DFT results

AgBP2S6, two-dimensional crystal by PBEsol+D3 (remark: doubtful: it relaxed to a cell whose proportions differ from the given one's by over 8%) → calculated band-gap energy 1.2 eV
intermetallic TaIrCo2 (P4/mmm, No. 123), at p = 15 GPa by PBEsol → calculated band-gap energy 0.0 eV
TiNbCN (R3m, No. 160) by PBE+D2 → calculated band-gap energy 0.0 eV
BaIn2Te4 (barium indium telluride), two-dimensional crystal by PBEsol → calculated band-gap energy 0.6 eV
InTe (indium(II) telluride) (P63/mmc, No. 194) by GW (G0W0 from PBE) (remark: doubtful: the step to a band edge, which was taken from another method's bands, may not hold here) → calculated band-gap energy 0.7 eV; vs measured: InTe (P63/mmc): band gap 1.8 eV (film, 2 layers, scanning tunnelling spectroscopy)
ZrTe2 (zirconium(IV) telluride), two-dimensional crystal by optB88-vdW → calculated band-gap energy 0.0 eV
TiPtSi2 (titanium platinum silicide) (Pm, No. 6), +2% axial strain in the [100] direction by PBEsol → calculated band-gap energy 0.0 eV
Ga2TeSe (P3m1) by HSE06@PBE → calculated band-gap energy 1.0 eV; vs measured: GaTe0.5Se0.5 (alloy, monoclinic, C2/m): band gap 1.8 eV (nanostructure, photoluminescence)
CuGaO2 (copper(I) gallium oxide) (R3m, No. 160), (0001) biaxial strain, ε = +3% by LDA+U → calculated band-gap energy 0.0 eV; vs measured: unstrained CuGaO2 (phase not stated): optical gap 3.6 eV (direct absorption edge, at F and L points)
AlBP2 (P-3m1, No. 164), at p = 8 GPa by PBE+D3(BJ) → calculated band-gap energy 0.0 eV
wurtzite AlN (P63mc), -2.4% biaxial strain in the (10-10) plane, other dimensions held by r2SCAN+D3(BJ) → calculated band-gap energy 5.3 eV; vs measured: unstrained AlN (wurtzite, P63mc): band gap 6.0 eV (300 K)
cubic spinel zinc indate by TASK → calculated band-gap energy 2.7 eV
CuZnO2 (copper zinc oxide) (P3m1, No. 156) by SCAN → calculated band-gap energy 0.0 eV
InGa5As5Sb (P3m1, No. 156) by PBE → calculated band-gap energy 0.0 eV
ZrSiC2 (P63mc, No. 186) by WC → calculated band-gap energy 0.8 eV
Pb2TiSnO6 (lead titanium tin oxide) (Pmm2, No. 25) by SCAN → calculated band-gap energy 2.4 eV
Cd3Se2Te (P3m1, No. 156) by GLLB-SC → calculated band-gap energy 0.7 eV
Cd3S2Se (Cm, No. 8) by PBE0@PBE → calculated band-gap energy 2.4 eV
Sc4In3YN8 (scandium indium yttrium nitride) (Pm, No. 6), (001) biaxial strain, ε = -0.8% by HSE06 → calculated band-gap energy 2.0 eV
SiC7 (P-43m, No. 215), (001) biaxial strain, ε = +2% by non-SCC DFTB+LJ (tight binding) → calculated band-gap energy 5.4 eV
WSSe (P-6m2, No. 187) by r2SCAN+D3(BJ) → calculated band-gap energy 0.8 eV; vs measured: WSSe (P3m1): optical gap 1.9 eV (film, 1 layer, 0 K, photoluminescence)
3C-carborundum by HSEsol → calculated band-gap energy 2.2 eV; vs measured: band gap 2.4 eV (3C, 300 K)
ordered In0.5Ga0.25Al0.25N (Pm, No. 6), +2% axial strain in the [010] direction by HSE06@PBE → calculated band-gap energy 1.7 eV
In3GaTe4 (I422), +3% biaxial strain in the (001) plane, other dimensions held by r2SCAN → calculated band-gap energy 0.5 eV
WTe2 (tungsten(IV) telluride), two-dimensional crystal by HSE06@PBE → calculated band-gap energy 1.7 eV
LuYAl2O6 (lutetium yttrium aluminum oxide) (Imm2, No. 44) by AM05 → calculated band-gap energy 4.5 eV
zinc-blende GaP (F-43m) by PBE0@PBE → calculated band-gap energy 2.9 eV; vs measured: band gap 2.26 eV (cubic, 300 K)
AuZn (R-3m) by PBEsol → calculated band-gap energy 0.0 eV; vs measured: AuZn (CsCl type, Pm-3m): band gap 0 eV (a metal, no gap)
hcp iridium (P63/mmc, No. 194) by revPBE → calculated band-gap energy 0.0 eV; vs measured: Ir (phase not stated): band gap 0 eV (metallic, no gap)
TaP (tantalum monophosphide) (P-6m2, No. 187), (11-20) biaxial strain, ε = -2.25% by r2SCAN → calculated band-gap energy 0.0 eV; vs measured: unstrained TaP (I41md): band gap 0 eV (metallic, no gap)
KLaZr2Se6 (potassium lanthanum zirconium selenide) (P4/mmm, No. 123), at p = 3 GPa by HSE06 (remark: doubtful: the step to a band edge, which was taken from another method's bands, may not hold here) → calculated band-gap energy 0.3 eV
MoSeS (molybdenum sulfoselenide) (P-6m2, No. 187) by LDA (VWN) → calculated band-gap energy 0.4 eV; vs measured: MoSeS (P3m1): optical gap 1.68 eV (film, 1 layer, photoluminescence)